First-principles data

formula, space group, system, theory, remark, theoretical minimum direct band gap [eV], experiment
rhombohedral KO₃I, -, -, HSE06@PBE, -, 3.020, "KO3I (P1): optical gap 4.02 eV (single crystal, 298 K, optical absorption edge)"
marcasite-type FeSe₂, -, -, HSE06, doubtful, 2.108, -
fluorite-type SiO₂, No. 225, -, PBE, -, 2.084, "SiO2 (P42/mnm): optical gap 8.75 eV (single crystal, 290 K, optical absorption threshold)"
rutile TiO2, P42/mnm, +3% biaxial strain in the (001) plane, GW (G0W0 from PBE), -, 3.307, "unstrained TiO2 (rutile, P42/mnm): smallest direct gap 3.2 eV"
hexagonal WMoTe₄, No. 187, under +3.6% shear between [11̄00] and [0001], HSE06@PBE, -, 1.467, -
trigonal Bi₂TeSe, No. 156, "(0001) biaxial strain, ε = +1%", HSE06@PBE, "doubtful: the step to a band edge, which was taken from another method's bands, may not hold here", 0.402, -
rhombohedral Sb₂S₃, No. 166, "(0001) biaxial strain, ε = +2.4%", r²SCAN+D3(BJ), -, 0.466, "unstrained Sb2S3 (Pnma): smallest direct gap 1.72 eV (single crystal, optical absorption)"
tetragonal SnHfO₄, No. 113, -, HSEsol, -, 4.261, -
trigonal GaAlN₂, No. 156, -, optB86b-vdW, -, 2.813, -
ilmenite-type MgGeO3, R-3, -, r²SCAN, -, 5.114, "MgGeO3 (Pbca): optical gap 5.68 eV (polycrystal, 295 K, diffuse reflectance)"
PbSb2O6-type SrSb₂O₆, No. 162, "(0001) biaxial strain, ε = -1.5%", PBE+D3(BJ), -, 3.336, -
ScZnAlC2, P-4m2, at 4.5 GPa, PBEsol, -, 0.472, -
cubic CsPbI₃, No. 221, lattice parameters set to CsPbBr₃ values, PBEsol, -, 0.733, -
GeSiN2O, Cm, -1.2% biaxial strain in the (001) plane, PBE0, -, 6.551, -
rock-salt BN, -, -, GW (G0W0 from PBE), -, 6.797, "BN (hexagonal (h-BN), P63/mmc): smallest direct gap 6.4 eV (film, 300 K, photocurrent spectroscopy)"
monoclinic HfSnGeSi₃N₈, No. 6, -, HSE06@PBE, -, 3.261, -
epsilon-GaTe, P-6m2, -, PBE, -, 0.458, "GaTe (P63/mmc): smallest direct gap 1.45 eV (film, optical transmission)"
KNbO3, Pm-3m, -1% biaxial strain in the (001) plane, GW (G0W0 from LDA), -, 3.359, -
diamond-cubic Ge, -, -, r²SCAN, -, 0.371, -
rhombohedral Lu₄Ti₃O₁₂, No. 148, -, PW91, -, 2.701, -
tetragonal HfO₂, -, -, PBE0@PBE, -, 7.333, "HfO2 (monoclinic, P21/c): smallest direct gap 5.61 eV (powder, 300 K, diffuse reflectance)"
monoclinic NaBO₂, No. 14, -, HSE06, -, 6.107, -
NaCl-type LiI, -, P = 3 GPa, GW (G0W0 from PBE), -, 6.409, LiI (Fm-3m) at ambient pressure: optical gap 5.94 eV (lowest exciton peak)
GaB3N2As2, Pmm2, -, HSEsol, -, 1.882, -
hexagonal BiTeCl, No. 186, +1.6% biaxial (0001) strain at constant perpendicular cell length, GW (G0W0 from LDA), -, 1.712, "unstrained BiTeCl (polar hexagonal layered, P63mc): band gap 0.7 eV (optical spectroscopy)"
rock-salt LiBr, Fm-3m, -, HSE06, -, 6.352, "band gap 7.6 eV (rock salt, mostly low-temperature values)"
orthorhombic Sn₂Si₃Ge₅, No. 44, -, r²SCAN, -, 0.590, -
cubic K₂AuBiI₆, No. 225, -, HSE06, -, 1.638, -
hexagonal In₂SeS, No. 187, +1.6% biaxial (0001) strain at constant perpendicular cell length, LDA, doubtful: the gap is so narrow that the bands may be crossed or inverted, 0.106, -
monoclinic TaNb₂VO₁₀, No. 6, -, HSE06, -, 3.104, -
orthorhombic Ag₅Cl₃I₂, No. 71, "(001) biaxial strain, ε = +3%", GFN1-xTB (tight binding), -, 1.442, -
wurtzite CdSe, -, -, AM05, -, 0.612, band gap 1.74 eV (300 K)